First-principles data

Formula & Space group & System & measured & Method & Remark & Result \\
\hline
VWMo$_{2}$Si$_{8}$ & I-4m2, tetragonal & - & - & PET-OMAD-S (machine-learned potential) & - & heat of formation -0.5 eV atom⁻¹ \\
Cu$_{3}$NiAl$_{4}$ & R3, rhombohedral & - & - & PBEsol & - & calculated density 5.736 g cm⁻³; ⟨d$_{NN}$⟩ 2.450 Å \\
SbBN$_{2}$ & P-6m2, hexagonal & fixed AlBN$_{2}$ cell & - & rev-vdW-DF2 & doubtful & average Fermi velocity 3.529 10⁵ m/s \\
SnSiTe$_{2}$F$_{2}$ & Pmn2$_{1}$, orthorhombic & - & - & LDA & - & heat of formation -1.2 eV atom⁻¹ \\
RbCuMnS$_{2}$ & I-4m2, tetragonal & biaxially strained by +1% in the (100) plane & - & vdW-DF-cx & - & harmonic average of the effective mass of holes over crystal directions 1.150 m_0; maximum atom-resolved spin moment 3.744 μ_B \\
ZnSnO$_{3}$ & R3c, rhombohedral & - & band gap = 3.4 eV & PBE0@PBE & - & calculated bandgap energy 3.5 eV \\
MgSnO$_{3}$ & I4/mcm, tetragonal & - & - & PET-OMat-S+D3(BJ) (machine-learned potential) & - & average volume per atom 12 Å³/atom \\
TaMoSe$_{4}$ & P-6m2, hexagonal & - & - & LDA & doubtful: it includes the strain energy of another functional's geometry & heat of formation -0.7 eV atom⁻¹ \\
HfSnO4 & P21/m & - & - & LDA & - & harmonic average of the effective mass of holes over crystal directions 1.875 m_0 \\
NbNiSi4 & F222 & - & - & PBE & - & calculated density 5.258 g cm⁻³; ⟨d$_{NN}$⟩ 2.601 Å; unit-cell parameter a 4.609 Å; length of lattice vector b 8.071 Å; c-axis length 8.964 Å; Nb-site bond length averaged over the 10 nearest neighbours 2.654 Å \\
TiTaRu$_{2}$ & P4/mmm, tetragonal & - & - & r²SCAN & - & average Fermi velocity 3.278 10⁵ m/s \\
Y$_{3}$TaO$_{7}$ & Cmcm, orthorhombic & at 4 gigapascals & - & optB88-vdW & doubtful & electron effective mass m* 0.95 m_0 \\
Pt3ZnO6 & Cmmm & - & - & HSE06@PBE & - & calculated bandgap energy 1.3 eV \\
Al$_{2}$NP & P3m1, trigonal & biaxially strained by +2% in the (0001) plane & - & AM05 & - & average volume per atom 15 Å³/atom \\
Mg$_{2}$ZnO$_{3}$ & P-3m1, trigonal & biaxially strained by +2% in the (0001) plane & - & revPBE+U+D4 & doubtful & harmonic average of the effective mass of holes over crystal directions 1.804 m_0 \\
Y$_{2}$ZrNb & Pmm2, orthorhombic & - & - & PBEsol & - & calculated density 6.181 g cm⁻³; ⟨d$_{NN}$⟩ 3.068 Å; unit-cell parameter a 3.248 Å; length of lattice vector b 5.128 Å; c-axis length 5.838 Å; Zr-site bond length averaged over the 12 nearest neighbours 3.244 Å \\
Hf2Zr2Ti3N7 & R3m & - & - & PET-OMAD-S (machine-learned potential) & - & average volume per atom 11 Å³/atom \\
cubic CdS & F-43m, cubic & biaxially strained by +3% in the (001) plane & unstrained CdS (F-43m): volume = 24.81 Å³/atom (diffraction) & Stillinger-Weber (force field) & - & average volume per atom 26 Å³/atom \\
Na$_{3}$Cl$_{2}$I & P-3m1, trigonal & biaxially strained by +0.8% in the (0001) plane & - & PBE & - & energy difference ΔE with respect to the unstrained lattice 0.179 meV atom⁻¹; average in-plane stress (tensile positive) 0.294 GPa \\
double perovskite Ba2FeMoO6 & - & under 1.5 GPa & - & PBE & - & calculated bandgap energy 0.0 eV \\
Cu$_{6}$FeGeS$_{8}$ & F-43m, cubic & biaxially strained by -2.4% in the (001) plane & - & PBE & - & density of states N(E) averaged over approximately E$_{F}$ ± 0.4 eV 0.507 states/eV per atom; spin polarisation of the electronic states near the Fermi level 7.87 %; maximum atom-resolved spin moment 2.539 μ_B \\
AgCu$_{3}$Pd$_{2}$Sn$_{2}$ & R3m, rhombohedral & - & - & PBE & - & calculated bandgap energy 0.0 eV \\
TlGaBi2 & P4/mmm & - & - & PBE & - & density of states N(E) averaged over approximately E$_{F}$ ± 0.2 eV 0.543 states/eV per atom \\
PbSnTe2 & R-3m & - & - & r2SCAN+SOC & - & average volume per atom 33 Å³/atom \\